Simulation summary

At the PBEsol level, GeTi₂SiSb₂ (space group P4̄m2, No. 115) shows a mean atomic volume of 17.9 Å³/atom.
According to PBEsol, Co₃YB₂ (space group P6/mmm, No. 191) (on the lattice of ScCo3B2) has a near-Fermi-level density of states (DOS, window half-width ≈ 0.2 eV) of 0.532 states/eV per atom, a largest local magnetic moment (spin contribution) of 0.000 Bohr magnetons, an intraband plasma energy for polarisation parallel to the basal plane of 2.585 eV and an in-plane ρ0 × λ (⊥ c) of 29.77 10⁻¹⁶ Ω m².
According to r²SCAN, YWN3 (space group R3c) (-3% uniaxial strain along [11-20], other dimensions held) has an εs of 66.1.
According to HSE06, SnPd₃ (space group R3̄m, No. 166) has a mean atomic volume of 16.0 Å³/atom. When SnPd3 (Pm-3m) is measured, the volume is 15.61 Å³/atom (diffraction).